Simulation summary

| crystal | space group | case | method | remark | result | observed |
|---|---|---|---|---|---|---|
| TiTaFeCo | F-43m | -3% biaxial strain in the (001) plane, other dimensions held | LDA (VWN) | - | density of states N(E) averaged over approximately E_F ± 0.2 eV 1.304 states/eV per atom; average electron speed at the Fermi level 2.839 10⁵ m/s; maximum spin magnetic moment on a single atom 0.000 Bohr magnetons | - |
| Sr2GaO3Br | P4/nmm, no. 129 | 9 GPa | HSE06 hybrid DFT | - | theoretical band gap 4.54 eV | - |
| CsCdAlP2 | C2/m, no. 12 | - | DFT (PBEsol) | - | conduction-band effective mass 0.20 m0 | - |
| Sc4TiCd5 | P4/mmm, no. 123 | - | r2SCAN meta-GGA | - | total magnetic moment per atom 0.16 μ_B/atom | - |
| SrAu2GeS2Se2 | C2, no. 5 | - | HSE06 hybrid DFT | - | lattice parameter a 10.61 Å; unit-cell parameter b 7.676 Å; c-axis length 6.488 Å; density 6.027 g/cm^3; mean nearest-neighbour distance 2.405 Å | - |
| Ta2InSe2S2 | Cc | Cc order with 71% unlike pairs | r2SCAN meta-GGA | - | formation energy from the elements -0.97 eV/atom | - |
| TaW4MoAs6 | P3m1, no. 156 | - | r2SCAN meta-GGA | - | density of states N(E) averaged over approximately E_F ± 0.4 eV 0.957 states/eV per atom | - |
| Ba3CaW2O6F8 | P1, no. 1 | - | r2SCAN meta-GGA | - | formation energy from the elements -3.43 eV/atom | - |
| In3GaSb4 | I212121 | - | PET-OMat-S (machine-learned potential) | - | isotropic aggregate V_P 3.449 km s⁻¹; aggregate shear-wave velocity V_S 1.895 km s⁻¹; Debye temperature from elastic constants 192.7 K | - |
| RuAsSe | P21, no. 4 | - | GLLB-SC | doubtful | conduction-band effective mass 0.73 m0 | - |
| LiHg2AlSe4 | I-42m, no. 121 | - | PET-OMat-S (machine-learned potential) | - | formation energy from the elements -0.64 eV/atom | - |
| magnesium orthogermanate | C2/m, no. 12 | - | MACE-MPA-0+D3(BJ) (machine-learned potential) | - | atomic volume 10.0 Å³ per atom | Mg2GeO4 (Fd-3m): volume 10.01 Å³/atom (diffraction) |
| NiAg8In5 | Amm2, no. 38 | 20 GPa | DFT-LDA | - | density of states N(E) averaged over approximately E_F ± 0.4 eV 0.300 states/eV per atom | - |
| Mg4NiSTe4 | I-4, no. 82 | - | r2SCAN meta-GGA | - | formation energy from the elements -0.89 eV/atom | - |
| Ta3NbFe4Co4Ga4 | P-43m, no. 215 | 6 GPa | r2SCAN meta-GGA | - | total magnetic moment per atom 0.25 μ_B/atom | - |
| Ge2SnTe4 | C2/m, no. 12 | - | r2SCAN meta-GGA | - | lattice parameter a 15.96 Å; unit-cell parameter b 4.107 Å; c-axis length 7.247 Å; density 6.044 g/cm^3; mean nearest-neighbour distance 2.907 Å; angle β between the conventional lattice vectors a and c 116.4 degrees | - |